- ordered Cs1.5Rb0.5Te in P-4m2, Br substituting for Te, 1-in-8 replacement: r2SCAN meta-GGA cell parameter a 6.284 Å, c-axis lattice parameter 8.871 Å, average distance from the dopant site to its 8 nearest neighbors 3.923 Å, lattice volume change on a per-atom basis 0.430 %
- La2ZnIrO6 (lanthanum zinc iridium oxide) in P2_1/c: vdW-DF-C09 average DOS within approximately ±0.4 eV of the Fermi level 0.529 states/eV per atom, spin polarization near the Fermi level -26.96 %, maximum atom-resolved spin moment 0.510 μ_B [measured: ordered moment 0.87 μB (monoclinic double perovskite, for Ir, 1.8 K, neutron powder diffraction)]
- Ag2WSe4 (silver tungsten selenide) in I-42m: DFT-LDA hole effective mass m_h* harmonically averaged over directions 0.718 m_0
- KAg3ZrSe4 (potassium silver zirconium selenide) in P-43m, S substituting for Se, 1-in-16 replacement: r2SCAN meta-GGA cell parameter a 6.470 Å, average distance from the dopant site to its 5 nearest neighbors 2.653 Å, lattice volume change on a per-atom basis -0.947 %
- MoIr8 in I4/mmm, (100) surface, 8.1 Å film: DFT (PBEsol) theoretical bandgap energy 0.00 eV
- YMoN3 (yttrium molybdenum nitride) in C2/c, (001)-oriented surface, thickness t = 11.5 Å: HISS+SOC theoretical minimum direct band gap 2.886 eV
- NiFe, (110) film, about 10 Å thick ({110} on the underlying cubic axes), with Mo for the outermost Fe: r2SCAN meta-GGA (remark: doubtful) average DOS within approximately ±0.2 eV of the Fermi level 0.944 states/eV per atom, spin polarization near the Fermi level -43.43 %, maximum atom-resolved spin moment 3.071 μ_B
- Rb2CaThSe4 (rubidium calcium thorium selenide) in P2/m, neutral vacant Th site, 32-atom host supercell: DFT (PBEsol) net magnetic moment of the simulation cell (spin only) 3.997 μ_B, maximum atom-resolved spin moment 0.620 μ_B